| Crystal | Space group | System | experiment | Method | Result |
|---|---|---|---|---|---|
| gallium antimonate | P3121, trigonal | - | - | DFT-PBE | lowest optical phonon at the zone centre (negative if imaginary) 26.88 cm⁻¹; mean electronic relative permittivity 3.451; long-wavelength refractive index (mean over directions) 1.858; birefringence (extraordinary less ordinary index) 0.038 |
| BaPd2CSe | P4mm | - | - | PET-MAD-S 1.6 (machine-learned potential) | lowest optical phonon at the zone centre (negative if imaginary) 32.98 cm⁻¹ |
| AlB3P4 | P-43m | - | - | DFT (r2SCAN) | lowest optical phonon at the zone centre (negative if imaginary) 229.5 cm⁻¹ |
| B20 CoSi | P213 | +2.4% biaxial strain in the (111) plane | - | PET-OMat-S+D3(BJ) (machine-learned potential) | lowest optical phonon at the zone centre (negative if imaginary) 179.4 cm⁻¹ |
| cubic LAO | Pm-3m, cubic | +3.38% [001]/[110] shear strain | - | DFT-PBE | lowest optical phonon at the zone centre (negative if imaginary) 115.0 cm⁻¹ |
| rutile germania | P42/mnm, tetragonal | at p = 10 GPa | GeO2 (P42/mnm) at ambient pressure: electronic permittivity = 4.1 (in the basal plane); GeO2 (hexagonal, P3121) at ambient pressure: size of the birefringence = 0.04; GeO2 (tetragonal, rutile, P42/mnm) at ambient pressure: refractive index = 2.05 | DFT-PBEsol | lowest optical phonon at the zone centre (negative if imaginary) 131.7 cm⁻¹; mean electronic relative permittivity 4.215; long-wavelength refractive index (mean over directions) 2.053; birefringence (extraordinary less ordinary index) 0.075 |
| cubic barium stannate | - | +1.2% equibiaxial strain in (110) | - | DFT-PBE | lowest optical phonon at the zone centre (negative if imaginary) 107.0 cm⁻¹ |
| KNaCl2 | R-3m, rhombohedral | - | - | DFT-PBE | lowest optical phonon at the zone centre (negative if imaginary) 103.9 cm⁻¹ |